DFT results

We ran DFT-PBE on InZn<sub>2</sub>Y<sub>2</sub> (P4/mbm) and found that its calculated electronic band gap is 0.00 eV. When RaSe (Cmcm) is calculated with DFT-HSE06, the calculated electronic band gap is 2.84 eV. When AuI<sub>2</sub>Br (P4<sub>1</sub>2<sub>1</sub>2) is calculated with DFT-HSE06, the calculated electronic band gap is 1.02 eV. When CdCaGe (P4/nmm) is calculated with DFT-PBE, the calculated electronic band gap is 0.00 eV. When Th<sub>2</sub>O<sub>9</sub>P<sub>2</sub> (Cmce) is calculated with DFT-r2SCAN, the calculated electronic band gap is 5.76 eV. When Cs<sub>2</sub>CO<sub>3</sub> (P2<sub>1</sub>/c) is calculated with DFT-HSE06, the calculated electronic band gap is 5.08 eV. When SnHgNa<sub>2</sub>S<sub>4</sub> (Pc) is calculated with r2SCAN+rVV10, the calculated electronic band gap is 2.09 eV. We ran DFT-HSE06 on SiClF<sub>2</sub> (P-1) and found that its calculated electronic band gap is 2.89 eV. When CdZr<sub>3</sub>N (Pm-3m) is calculated with r2SCAN+rVV10, the calculated electronic band gap is 0.00 eV. We ran DFT-HSE06 on Cu2SiTe3 (Cc) and found that its calculated electronic band gap is 0.87 eV. We ran DFT-HSE06 on NaRbSiO<sub>3</sub> (Cmce) and found that its calculated electronic band gap is 4.87 eV. We ran DFT-r2SCAN on In<sub>2</sub>HgNa (P4/mmm) and found that its calculated electronic band gap is 0.00 eV. When Li<sub>3</sub>N<sub>2</sub>H<sub>3</sub> (Pm) is calculated with DFT-HSE06, the calculated electronic band gap is 3.35 eV. We ran DFT-HSE06 on Bi<sub>2</sub>K<sub>4</sub>Rb (R-3m) and found that its calculated electronic band gap is 0.07 eV. We ran DFT-HSE06 on SnMnCa (P4/nmm) and found that its calculated electronic band gap is 0.47 eV. When Mg<sub>2</sub>BiNa<sub>3</sub>O<sub>6</sub> (C2/m) is calculated with DFT-HSE06, the calculated electronic band gap is 3.57 eV. We ran DFT-r2SCAN on NiZrSi (Pnma) and found that its calculated electronic band gap is 0.00 eV. We ran r2SCAN+rVV10 on Rb<sub>3</sub>SbCl<sub>6</sub> (Fm-3m) and found that its calculated electronic band gap is 3.61 eV. We ran G0W0 with spin-orbit coupling on K2NbSbO6 (Fm-3m) and found that its calculated electronic band gap is 4.48 eV. When B<sub>2</sub>O<sub>3</sub>-I is calculated with DFT-HSE06, the calculated electronic band gap is 8.46 eV. In experiments on it, the band gap is 9.0 eV (α, hexagonal). We ran DFT-HSE06 on CuAgI<sub>2</sub> (P-4m2) and found that its calculated electronic band gap is 2.41 eV. When monoclinic AlGaO<sub>3</sub> (C2/m) is calculated with DFT-HSE06, the calculated electronic band gap is 5.15 eV. Measurements on AlGaO3 (alloy, R-3c) find a band gap of 6.45 eV (film, XPS energy-loss onset). We ran HSE06+D3 on 4H-SnSe<sub>2</sub> (P6<sub>3</sub>mc) and found that its calculated electronic band gap is 0.91 eV. In the lab, SnSe2 (P-3m1) shows a band gap of 1.2 eV (300 K, optical absorption). We ran DFT-HSE06 on benitoite-type ZnKP<sub>3</sub>O<sub>9</sub> and found that its calculated electronic band gap is 6.68 eV.